Computed values

We ran r2SCAN on Cs₂AsCl₅ (space group I4mm, #107) (constrained to the Fr₂AsCl₅ lattice) and found that its static dielectric constant κ is 7.0.

When Zn2SiO4 (space group I-42m) is calculated with PBEsol, the static dielectric constant κ is 6.9. As measured, Zn2SiO4 (willemite) has a static permittivity of 6.6 (ceramic, millimeter-wave frequency).

When ordered Si₀.₅Ge₂.₅P₄ (space group Cc, #9) is calculated with r2SCAN (remark: doubtful), the static dielectric constant κ is 16.1.

We ran r2SCAN on Y₂H₂SOSe₂ (space group Pm, #6) and found that its static dielectric constant κ is 15.7.

When SnBa₂Te₃ (space group C2/m, #12) is calculated with PBEsol, the static dielectric constant κ is 27.3.

When tetragonal scheelite VBiO₄ (-2% (001) biaxial strain) is calculated with r2SCAN, the static dielectric constant κ is 54.1. Experimentally, unstrained VBiO4 (C2/c) has a static permittivity of 68 (polycrystal, microwave measurement at 5 GHz).

We ran r2SCAN on CaNiF6 (space group R-3) and found that its static dielectric constant κ is 5.7.

We ran PBEsol on AlSiO3 (space group P-31m) and found that its static dielectric constant κ is 7.2.